Calculated properties

PBE+D3(BJ) run on Zn5S2Se2Te (I-4m2), (100) surface, 8.1 Å film (remark: doubtful: it includes the strain energy of another functional's geometry) finished: surface energy σ = 0.53 J/m^2
PET-MAD-S 1.6 (machine-learned potential) run on SrPb (Cmcm) finished: volume per atom = 36.8 Å³ per atom [experiment: volume 35.66 Å³/atom (diffraction)]
PET-MAD-S 1.6 (machine-learned potential) run on Zn2Cd2S2SeTe (Pm) finished: ΔE_mix vs. Pm Cd4S2SeTe and Pm Zn4S2SeTe = 15.34 meV per atom
DFT-PBE run on germanium carbide, neutral missing germanium atom in a sheet, supercell of 32 atoms finished: net spin magnetization integrated over the cell = 4 Bohr magnetons, maximum site-projected spin moment = 1.018 Bohr magnetons